Calculated properties

| crystal | symmetry | system | theory | volume [A^3/atom] | experiment |
|---|---|---|---|---|---|
| rock-salt ZnO | Fm-3m | -3% biaxial strain in the (110) plane | GGA-PBE | 10 | unstrained ZnO (P63mc): volume = 11.90 Å³/atom (293 K, diffraction) |